Formula  Symmetry  System  Functional  Remark  Result  experiment
Sb2SeSI2  Pmc21, no. 26  -  PBE+D3(BJ)  -  enthalpy of mixing ΔH_mix from the Pnma end members SbSeI and SbSI 4.122 meV atom⁻¹  -
Sn3Ge5  R3, no. 146  Al substitutional on Ge (next to 4 Ge), sublattice concentration 1/20  SevenNet-0 (machine-learned potential)  -  energy of substitution -0.03 eV  -
HfZrCl8  P2, no. 3  -  PBE+D3(BJ)  -  formation energy per atom -1.93 eV per atom  -
BiSbSeTe2  R3m  sheet, 2 layers  PBE+D3(BJ)  doubtful  EA 4.56 eV  -
PtZnGa8  C222, no. 21  (010) surface plane, 17.3 Å thick film  PET-MAD-S 1.6 (machine-learned potential)  -  surface energy per unit area 0.77 J m⁻²  -
eta-AuSn4  Ccce, no. 68  (001) surface plane, 12.9 Å thick film  r2SCAN  doubtful: it includes the strain energy of another functional's geometry  surface energy per unit area 0.48 J m⁻²  -
3R-molybdenum(IV) telluride  R3m, no. 160  sheet, 4-layer stack  LDA  -  calculated band-gap energy 0.75 eV  MoTe2 (P63/mmc): optical gap 1.1 eV (monolayer, direct)
Zn3SSeTe  P3m1, no. 156  -  PBE0@PBE  -  calculated minimum direct band gap 2.050 eV  -
Ga3Ge2  R-3m, no. 166  -  RPBE  -  near-Fermi-level density of states (DOS, window half-width ≈ 0.4 eV) 0.431 states/eV per atom  -
CuPt-ordered Ga2AsSb  R3m, no. 160  (11-20) surface plane, 8.3 Å thick film  PBEsol  -  ionization potential (IP) 4.76 eV  -
Bi6Te5SSe3  -  sheet  PBE  doubtful  ionization potential (IP) 5.94 eV  -
Cd2SSe  P63mc  (10-10) surface, 11.0 Å film  HSE06@PBE  -  calculated band-gap energy 1.65 eV  -
LiAg3  P63/mmc, no. 194  -  PBEsol  -  lattice parameter a 5.642 Å; lattice parameter c 4.640 Å  -
HfTi2N3  P-3m1, no. 164  (10-10) surface plane, 5.4 Å thick film  PBE  -  mean NN distance 1.959 Å; distance between the top and bottom atomic planes of the slab 4.178 Å; minimum distance between any two atoms 1.919 Å  -
Ti3SnS8  P-3m1, no. 164  -  GFN1-xTB (tight binding)  doubtful: it relaxed to a cell whose proportions differ from the given one's by over 8%  near-Fermi-level density of states (DOS, window half-width ≈ 0.4 eV) 0.503 states/eV per atom  -
WSnS2Te2  Imm2, no. 44  (110) surface plane, 10.7 Å thick film  revPBE  doubtful: the gap is so narrow that the bands may be crossed or inverted  calculated minimum direct band gap 0.116 eV  -
Si4C  I-4m2, no. 119  -  rSCAN  -  near-Fermi-level density of states (DOS, window half-width ≈ 0.4 eV) 0.073 states/eV per atom  -
fluorite-type cobalt disilicide  -  (111) surface plane, 9.2 Å thick film  optB86b-vdW  -  calculated band-gap energy 0.00 eV  -
Ga4AlP4Sb  Cm  -  SevenNet-l3i5 (machine-learned potential)  -  compression modulus 67 GPa  -
moncheite (platinum ditelluride)  -  (10-10) surface plane, 3.5 Å thick film  PBE+D3(BJ)-ATM  -  calculated minimum direct band gap 1.268 eV  PtTe2 (layered 1T, P-3m1): band gap 0.5 eV (monolayer, scanning tunneling spectroscopy)
anatase-type ZrO2  I41/amd  -  PBEsol  -  average volume per atom 14.1 Å^3/atom  ZrO2 (P21/c): volume 11.74 Å³/atom (diffraction)
calcium dihydride  Fm-3m, no. 225  (110) surface plane, 22.8 Å thick film  SevenNet-0 (machine-learned potential)  -  surface energy per unit area 0.59 J m⁻²  -
zinc monoxide  -  (10-10) surface plane, 11.2 Å thick film  PBEsol  -  EA 4.98 eV  electron affinity 4.6 eV (single crystal, (10-10) face, sputtered and annealed, extrapolated to time zero after annealing, ARUPS)
delta-titanium(II) hydride  -  (111) surface plane, 10.2 Å thick film  PW91  doubtful: it includes the strain energy of another functional's geometry  surface energy per unit area 1.28 J m⁻²  -
Fe4Co3Pt  P4/mmm, no. 123  -  r2SCAN  -  magnetization M 2.31 μ_B/atom  -
WMoS4  Pmma  sheet, 2 layers  PET-OMat-S+D3(BJ) (machine-learned potential)  -  cleavage energy 0.52 J m⁻²  -
columbium  -  Zr substitutional, sublattice concentration 1/32  r2SCAN  -  energy of substitution 0.36 eV  -
NbWS4  P-6m2  neutral Nb vacancy, 24-atom cell  PBE  -  near-Fermi-level density of states (DOS, window half-width ≈ 0.4 eV) 0.273 states/eV per atom  -
Pd2Co3NiO6  C2/m, no. 12  -  PBE  -  average volume per atom 10.3 Å^3/atom  -
α-elemental tin  -  (111) surface plane, H-terminated 7.5 Å slab  PBEsol  -  EA 4.38 eV  -
Zr2NbCN2  Imm2  -  SevenNet-l3i5 (machine-learned potential)  -  compression modulus 238 GPa  -
Cd2Zn3S3Se2  R3m  -  MACE-MPA-0+D3(BJ) (machine-learned potential)  -  G_VRH 20.70 GPa; isotropic Young's modulus in the Voigt–Reuss–Hill (VRH) scheme 55.93 GPa; C11 90.90 GPa; C12 50.68 GPa; C13 41.47 GPa; C33 115.5 GPa  -